MoVS4, 2D form
functional: PW91
electronic DOS in a window of about ±0.2 eV centered on the Fermi energy: 0.531 states/eV per atom

ordered Cd0.5Mg0.5Te (P3m1), +1.6% (0001) biaxial strain
functional: PBE+D3(BJ)
me*: 0.12 m_e

W4AlN5 (I4/m), under 3 GPa
functional: SevenNet-l3i5 (machine-learned potential)
mean atomic volume: 9.9 Å3/atom

FeTaS4 (P-6m2)
functional: DFT-r2SCAN
magnetic moment: 0.27 μB/atom

Sr2InTaO6 (I4/m)
functional: DFT-PBEsol
formation energy: -2.79 eV/atom

MgCd2ZnS4 (P3m1)
functional: DFT-PBEsol
a: 4.005 Å
c: 26.26 Å
mass per unit volume: 4.030 g/cm³
average nearest-neighbor distance: 2.428 Å
minimum first-shell coordination distance d_min of Cd: 2.494 Å
largest Cd–ligand distance in the first coordination shell: 2.525 Å

PdNi3GeSi3 (Pm)
functional: DFT-PBEsol
mean atomic volume: 12.8 Å3/atom

SnGeSeTe (P4/mmm)
functional: DFT (LDA)
elastic constant C44: 21.29 GPa
νH: 0.231
longitudinal acoustic velocity (polycrystalline average): 4.111 km s⁻¹
vt (polycrystal): 2.432 km s⁻¹
ΘD (elastic): 271.7 K

rock-salt BaSe
functional: GW (G0W0@LDA)
calculated energy gap: 2.83 eV
expt.: band gap = 3.58 eV

Re2O4Cl5 (P1), under biaxial strain of +1.5% in the (001) plane, other dimensions fixed
functional: rev-vdW-DF2
magnetic moment: 0.09 μB/atom

La2ScTiO6 (P4/mmm), at 3 GPa
functional: DFT-r2SCAN
electronic DOS in a window of about ±0.2 eV centered on the Fermi energy: 0.357 states/eV per atom
spin polarization P close to the Fermi level: 59.89 %

Ca3SiS (P3m1), at 2 GPa
functional: HSE06@PBE
calculated smallest direct gap: 1.505 eV

Pt3Zn7 (Im-3m)
functional: PET-OMAD-S (machine-learned potential)
GH: 10.02 GPa
VRH-averaged elastic modulus E: 29.00 GPa
elastic constant C11: 128.1 GPa
elastic constant C12: 73.63 GPa
elastic constant C44: 4.34 GPa
νH: 0.447

ordered Si0.5Ge0.5 (P3m1), +1.5% (0001) biaxial strain
functional: mBJ
calculated smallest direct gap: 1.281 eV

ordered MoSe0.75S1.25 (Cm), -2.4% (100) biaxial strain
functional: PET-OMat-S+D3(BJ) (machine-learned potential)
elastic strain energy: 16.35 meV/atom
direction-averaged in-plane stress σip (positive for tension): -6.173 GPa

Zn2Hg2Se3Te (Pm), uniaxial strain ∥ [100]: +2.4%, transverse dimensions constant
functional: Stillinger-Weber (force field)
elastic strain energy: 4.488 meV/atom
longitudinal stress in uniaxial tension (+) or compression (−): 2.249 GPa

SrCaRu2O6 (P4/mmm), under 4 GPa
functional: revPBE
spin polarization P close to the Fermi level: 4.34 %

Zn2FeSi (Fm-3m)
functional: SevenNet-l3i5 (machine-learned potential)
remark: not the ground state
formation energy: 0.24 eV/atom

La2Si3O9 (P63/m)
functional: DFT-PBE
remark: doubtful
me*: 1.84 m_e

TaW2Mo2 (Cm)
functional: EAM (force field)
lowest ω_opt(Γ) (< 0 if imaginary): 130.0 cm^-1

Ta3Te2 (Aem2)
functional: DFT-PBE
formation energy: -0.18 eV/atom

PtNiS2 (Pmmm), -1.5% (001) biaxial strain
functional: DFT-PBEsol
mean atomic volume: 16.4 Å3/atom

Na2AgSbBr6 (Fm-3m)
functional: DFT-PBEsol
formation energy: -0.93 eV/atom

gamma-Si3N4 (Fd-3m), under biaxial strain of +1.6% in the (001) plane, other dimensions fixed
functional: PET-OMat-S (machine-learned potential)
elastic strain energy: 9.056 meV/atom
direction-averaged in-plane stress σip (positive for tension): 10.23 GPa